rutile VO₂, magnetic configuration: parallel by r2SCAN → magnetic moment 0.33 μ_B/atom
CrPd₂Rh (space group P4/mmm, tetragonal), cell parameters taken from CrNi₂Rh by TM → magnetic moment 0.48 μ_B/atom
Ru4Co2PdNi (space group Amm2) by PBEsol → magnetic moment 0.38 μ_B/atom
HoNi₃B₂ (space group P6/mmm, hexagonal) by MGGAC (remark: not the ground state) → magnetic moment 0.62 μ_B/atom
CsRbRuCl₄Br₂ (space group I-4m2, tetragonal) by r2SCAN → magnetic moment 0.22 μ_B/atom
CoPtNi₃Al₅ (space group P4mm, tetragonal), P4mm ordering, 9% unlike pairs by r2SCAN → magnetic moment 0.07 μ_B/atom
Y₂CoNi₄Si₃ (space group P-4m2, tetragonal), under 4 GPa pressure by PBEsol → magnetic moment 0.20 μ_B/atom
AuCu3-type UAl₃, +2.25% [001] uniaxial strain, lateral dimensions fixed by TM (remark: not the ground state) → magnetic moment 0.61 μ_B/atom
BaCo₂Si (space group P6₃/mmc, hexagonal) by rMS-RPBEl → magnetic moment 0.68 μ_B/atom
TiIn2AlO6 (space group R3), +1% biaxial strain in the (0001) plane by r2SCAN → magnetic moment 0.09 μ_B/atom
FeGe₂F₆ (space group P-1, triclinic), (001) in-plane biaxial strain of -3% by rev-vdW-DF2 → magnetic moment 0.44 μ_B/atom
Co4Pt3Ni3 (space group P3m1) by PBEsol → magnetic moment 0.99 μ_B/atom
MnIr₂Zn (space group P4/mmm, tetragonal) by LDA (remark: not the ground state; doubtful) → magnetic moment 0.00 μ_B/atom
NbCo₄Pt (space group F-43m, cubic) by HSE06 → magnetic moment 1.18 μ_B/atom
BaFe4O7 (space group P63/m) by HSE12 (remark: not the ground state) → magnetic moment 1.67 μ_B/atom
Ba₃SrFe₂Se₉ (space group P3m1, trigonal), under 1.5 GPa pressure by PBEsol (remark: not the ground state) → magnetic moment 0.00 μ_B/atom
L10 NiPt by r2SCAN → magnetic moment 0.61 μ_B/atom; vs experiment: NiPt (disordered, Fm-3m): saturation moment per atom 0.25 μB (disordered, vibrating sample magnetometer)
CaRuPb₂O₆ (space group R-3, rhombohedral), under uniaxial strain of +3% in the [1-100] direction by HSE06 → magnetic moment 0.20 μ_B/atom
NbVF₆ (space group Fm-3m, cubic) by PBEsol+SOC (remark: not the ground state) → magnetic moment 0.25 μ_B/atom
USbTe (space group P4/nmm, tetragonal) by PBEsol → magnetic moment 0.83 μ_B/atom; vs experiment: saturation moment per atom 0.6433 μB (2 K, vibrating-sample magnetometry)
HfFe₆Ir (space group P4/mmm, tetragonal), cell parameters taken from VFe₆Ir by PBEsol → magnetic moment 1.60 μ_B/atom
Y₃FeIn₅ (space group P-62m, hexagonal) by PBEsol (remark: not the ground state) → magnetic moment 0.16 μ_B/atom
LaFeO₃ (space group R-3c, rhombohedral) by HSE06 → magnetic moment 1.00 μ_B/atom; vs experiment: LaFeO3 (orthorhombic perovskite, Pnma): saturation moment per atom 0.0088 μB (single crystal, in a saturating field, weak ferromagnetic moment of canted antiferromagnet, bulk)
Ru₆Cd₅P (space group Immm, orthorhombic), under 5 GPa pressure by HSE06 → magnetic moment 0.43 μ_B/atom
Ru4CoNi3 (space group Imm2), at 20 GPa by BEEF-vdW → magnetic moment 0.13 μ_B/atom
FeRh2S4 (space group P-1), +2% uniaxial strain along [001] by GAM → magnetic moment 0.00 μ_B/atom
MnFeGe (space group Pmmn, orthorhombic) by LDA (VWN) → magnetic moment 1.63 μ_B/atom
FeSi-type CrGe, under 9 GPa pressure by r2SCAN → magnetic moment 0.88 μ_B/atom
NaCrS₂ (space group P-3m1, trigonal), cell parameters taken from NaCrSe₂ by PBEsol+U+SOC → magnetic moment 0.75 μ_B/atom
Fe₃Zn (space group Immm, orthorhombic) by optPBE-vdW → magnetic moment 1.70 μ_B/atom
MnFePtNi (space group Pmmm, orthorhombic), (001) in-plane biaxial strain of -0.75% by PBEsol → magnetic moment 0.00 μ_B/atom
CrPd₉Au₂ (space group I4/mmm, tetragonal), I4/mmm ordering, 56% unlike pairs by PBEsol (remark: doubtful) → magnetic moment 0.24 μ_B/atom